Simulation summary

1. CrVO4 (Cmmm): MACE-MPA-0 (machine-learned potential) cell volume per atom 10.2 A^3/atom [measured: CrVO4 (Cmcm): volume = 11.38 Å³/atom (diffraction)]
2. Au2NbZr (Amm2): GGA-PBE cell volume per atom 18.8 A^3/atom
3. YLuAl4C4 (P4/m): r2SCAN meta-GGA cell volume per atom 15.0 A^3/atom
4. MnPd (P4/mmm): GGA-PBEsol (remark: not the ground state) cell volume per atom 14.4 A^3/atom [measured: volume = 14.84 Å³/atom (diffraction)]